| Crystal | Symmetry | Method | C44 [GPa] | Isotropic Poisson ratio (VRH) | Polycrystalline longitudinal sound velocity [km/s] | S-wave velocity of the polycrystalline material [km/s] | θD from elastic constants [K] | measured |
|---|---|---|---|---|---|---|---|---|
| LaTeF | P63/mmc | PET-MAD-S 1.6 (machine-learned potential) | 31.64 | 0.289 | 4.189 | 2.283 | 262.2 | - |
| TaPtSi | No. 186 | PET-OMat-S (machine-learned potential) | 62.08 | 0.367 | 4.365 | 2.003 | 267.6 | TaPtSi (Pnma): Debye temperature = 318 K (polycrystal, calorimetric, low-temperature specific heat) |